We ran r2SCAN+D3(BJ) on Br_P in wurtzite BP (4.17% Br-doped) (remark: doubtful: the cell's symmetry or starting geometry may have kept it from a lower structure) and found that its calculated widest gap near the Fermi level is 0.686 eV and its calculated gap between filled and empty levels is 0.000 eV. As measured, undoped BP (zinc blende, F-43m) has a band gap of 2.0 eV.
When Ag_Cd in As3Cd2CsMg2 (#47) (1/8 substitution) is calculated with LDA, the calculated widest gap near the Fermi level is 0.571 eV and the calculated gap between filled and empty levels is 0.000 eV.
We ran PBEsol on Mo_Zr in O3SrZr (#62) (12.5% Mo-doped) and found that its calculated widest gap near the Fermi level is 2.382 eV and its calculated gap between filled and empty levels is 0.000 eV.
We ran HSE06 on Zn4SSe3 (Amm2) and found that its calculated widest gap near the Fermi level is 2.507 eV and its calculated gap between filled and empty levels is 2.507 eV.
When Ga substituting for V in zircon-type ScVO4 (I41/amd) (1 in 8) is calculated with r2SCAN+D3(BJ), the calculated widest gap near the Fermi level is 2.712 eV and the calculated gap between filled and empty levels is 0.000 eV. In the lab, undoped ScVO4 (I41/amd) shows an optical gap of 3.49 eV (77 K, lowest band of the luminescence excitation spectrum).
We ran DD-r2SCANH on Ru_Ta in β-Li3O4Ta (1/4 substitution) and found that its calculated widest gap near the Fermi level is 4.803 eV, its calculated gap between filled and empty levels is 4.803 eV, its net spin moment of the cell is 3 μB and its largest spin moment on one atom is 2.172 μB. In the lab, undoped Li3O4Ta (C2/c) shows a smallest direct gap of 4.85 eV (diffuse reflectance).
When Bi_Ca in CaO2Zn (#62) (1/8 substitution) is calculated with PBEsol, the calculated widest gap near the Fermi level is 2.167 eV and the calculated gap between filled and empty levels is 0.000 eV.
When a Lu-for-Sb substitution in Sb2 Se2 Te1 (#166) (1 in 14) is calculated with HSEsol, the calculated widest gap near the Fermi level is 1.003 eV and the calculated gap between filled and empty levels is 1.003 eV.
When P_Te (site 2 of 2) in HLiTe (#26) (12.5% P-doped) is calculated with HSE06@PBE, the calculated widest gap near the Fermi level is 1.407 eV, the calculated gap between filled and empty levels is 0.958 eV, the net spin moment of the cell is 1 μB and the largest spin moment on one atom is 0.243 μB.
When O4SiZn2-V (#74) is calculated with DD-RSH-CAM, the calculated widest gap near the Fermi level is 5.713 eV and the calculated gap between filled and empty levels is 5.713 eV. When O4SiZn2 (willemite, R-3) is measured, the band gap is 5.4 eV.
We ran HISS on Va_Se⁰ (site 6 of 7) in ordered In0.25Ga0.75Se0.875S0.125 (#156) (48-site supercell) and found that its calculated widest gap near the Fermi level is 1.044 eV and its calculated gap between filled and empty levels is 1.044 eV.
When Zn_V in wolframite-type InO4V (1/4 substitution) is calculated with PBEsol+U, the calculated widest gap near the Fermi level is 1.711 eV and the calculated gap between filled and empty levels is 0.055 eV.
We ran HSE06 on S substituting for O (site 2 of 3) in K6Fe2O5 (Cm) (1 in 10) and found that its calculated widest gap near the Fermi level is 2.547 eV, its calculated gap between filled and empty levels is 2.547 eV, its net spin moment of the cell is 0.000 μB and its largest spin moment on one atom is 3.427 μB.
When a neutral Ga vacancy in InGa2AlSb4 (P-4m2) (32-atom cell) is calculated with r2SCAN, the calculated widest gap near the Fermi level is 0.360 eV and the calculated gap between filled and empty levels is 0.000 eV.
When As_Ru in Al2Ru (#139) (1/9 substitution) is calculated with HSE06, the calculated widest gap near the Fermi level is 0.339 eV and the calculated gap between filled and empty levels is 0.000 eV. Experiment gives undoped Al2Ru (Fddd) a band gap of 0.3 eV (polycrystal, 95% dense, Arrhenius fit of resistivity above 500 K).
When Zn_Cd (next to 4 Te) in Cd2PbSTe2 (#156) (1/8 substitution) is calculated with HSE06, the calculated widest gap near the Fermi level is 1.690 eV and the calculated gap between filled and empty levels is 1.690 eV.
When Fe_Si (site 2 of 2) in 4H-CSi (1/16 substitution) is calculated with GW (G₀W₀@r2SCAN) (remark: doubtful), the calculated widest gap near the Fermi level is 1.180 eV. In the lab, undoped CSi (4H, P63mc) shows a band gap of 3.26 eV (indirect).
We ran HSE06 on Ca_Li in trigonal LiNbO3 (1/8 substitution) and found that its calculated widest gap near the Fermi level is 4.314 eV and its calculated gap between filled and empty levels is 0.000 eV. In experiments on undoped LiNbO3 (R3c), the optical gap is 3.8 eV (single crystal, approximate, absorption edge at 330 nm).
When Se_Bi in BiGaHf2Ni2 (#43) (1/4 substitution) is calculated with HSE06, the calculated widest gap near the Fermi level is 0.439 eV and the calculated gap between filled and empty levels is 0.000 eV.
When AgC6F5 (#63) is calculated with r2SCAN+D3(BJ), the calculated widest gap near the Fermi level is 3.183 eV and the calculated gap between filled and empty levels is 3.183 eV.
We ran TASK on As substituting for Sb in Zr2Pt2GaSb (Fdd2) (1 in 4) and found that its calculated widest gap near the Fermi level is 1.425 eV and its calculated gap between filled and empty levels is 1.425 eV.
We ran HISS on InGa2P3 (P-4m2) and found that its calculated widest gap near the Fermi level is 2.336 eV and its calculated gap between filled and empty levels is 2.336 eV.
When Va_Cs⁰ in Br3CsMg (#194) (30-site supercell) is calculated with r2SCAN+D3(BJ), the calculated widest gap near the Fermi level is 5.029 eV and the calculated gap between filled and empty levels is 0.000 eV.
When Al2B4N3P3 (#21) is calculated with r2SCAN, the calculated widest gap near the Fermi level is 0.589 eV and the calculated gap between filled and empty levels is 0.589 eV.